Measurements on Sc3FeC4 (Immm) find a volume of 11.16 Å³/atom (293 K, diffraction). the scandium iron carbide Sc3FeC4 (Immm) (no spin) was studied in r2SCAN, where its volume per atom equals 11.0 A^3/atom. Within r2SCAN, the barium copper selenide BaCu5Se4 (I-4) is found to have a volume per atom of 19.6 A^3/atom. LaCoGaGe2 (I4mm) was studied in r2SCAN, where its volume per atom equals 18.5 A^3/atom. the actinium iridium arsenide AcIr2As (P6222) was studied in r2SCAN, where its volume per atom equals 20.8 A^3/atom. Zr2HgH2 (I4/mmm) was studied in r2SCAN+rVV10, where its volume per atom equals 13.9 A^3/atom. Within r2SCAN, Fe2AsS3 (P21) is found to have a volume per atom of 14.1 A^3/atom. the barium osmium oxide BaOsO5 (P4) (no spin) was studied in r2SCAN+rVV10, where its volume per atom equals 15.2 A^3/atom. Within r2SCAN+rVV10, BaInGeH (P3m1) is found to have a volume per atom of 23.5 A^3/atom. Within r2SCAN+rVV10, the potassium barium oxide K2BaO2 (P-4m2) is found to have a volume per atom of 22.9 A^3/atom. In experiments on SrCN2 (R-3m), the volume is 17.12 Å³/atom (293 K, diffraction). Within r2SCAN, beta-SrCN2 is found to have a volume per atom of 17.2 A^3/atom. Within r2SCAN+rVV10, the thallium gallium fluoride TlGaF4 (Cmcm) is found to have a volume per atom of 14.3 A^3/atom. the cerium tantalum carbide CeTaC2 (C2/m) was studied in r2SCAN, where its volume per atom equals 14.3 A^3/atom. Within r2SCAN, NaBa2H5 (Cccm) is found to have a volume per atom of 16.7 A^3/atom. the calcium magnesium sulfide CaMgS2 (R-3m) was studied in r2SCAN, where its volume per atom equals 20.2 A^3/atom. As measured, KAuO2 (Pmmm) has a volume of 15.75 Å³/atom (diffraction). Within r2SCAN+rVV10, KAuO2 (Pmmm) is found to have a volume per atom of 15.4 A^3/atom. the vanadium gold aluminum carbide V10Au2Al6C5 (R-3m) was studied in r2SCAN, where its volume per atom equals 12.4 A^3/atom. Within optB86b-vdW, the thorium chloride ThCl (R-3m) is found to have a volume per atom of 30.4 A^3/atom. Experiment gives Rh2P (Fm-3m) a volume of 13.90 Å³/atom (diffraction). Within PBE, Rh2P (Fm-3m) is found to have a volume per atom of 14.2 A^3/atom. Within r2SCAN, intermetallic ErNiIn2 (Cmcm) is found to have a volume per atom of 20.2 A^3/atom. Th2COF2 (P-4m2) was studied in r2SCAN+rVV10, where its volume per atom equals 16.1 A^3/atom. Within PBE, ZrCu4Ga2Al6 (Immm) is found to have a volume per atom of 14.9 A^3/atom. intermetallic ThNi (Pnma) was studied in PBE, where its volume per atom equals 21.6 A^3/atom. Within r2SCAN, V12B16H (Cmm2) is found to have a volume per atom of 8.2 A^3/atom. intermetallic CoCuZnGa2 (P3m1) was studied in r2SCAN, where its volume per atom equals 13.8 A^3/atom. Within r2SCAN, AlSbO4 (Cmmm) is found to have a volume per atom of 10.2 A^3/atom. Measurements on SrTa2O6 (Pnma) find a volume of 13.12 Å³/atom (diffraction). Within r2SCAN, SrTa2O6 (P4/mmm) is found to have a volume per atom of 13.7 A^3/atom. the lithium rhodium fluoride LiRhF4 (P21/c) was studied in HSE06, where its volume per atom equals 11.2 A^3/atom. Measurements on TlAsSe2 (P21/c) find a volume of 27.29 Å³/atom (293 K, diffraction). Within r2SCAN, TlAsSe2 (P1) is found to have a volume per atom of 30.2 A^3/atom. the lithium copper antimonide LiCuSb (F-43m) was studied in r2SCAN, where its volume per atom equals 18.1 A^3/atom. Experimentally, BeO (P63mc) has a volume of 6.90 Å³/atom (diffraction). Within r2SCAN+rVV10, wurtzite BeO is found to have a volume per atom of 6.8 A^3/atom. TlSr2TaO6 (R3) was studied in PBE, where its volume per atom equals 14.5 A^3/atom. Within r2SCAN, NiGe2Te2Se2 (R-3m) is found to have a volume per atom of 24.0 A^3/atom.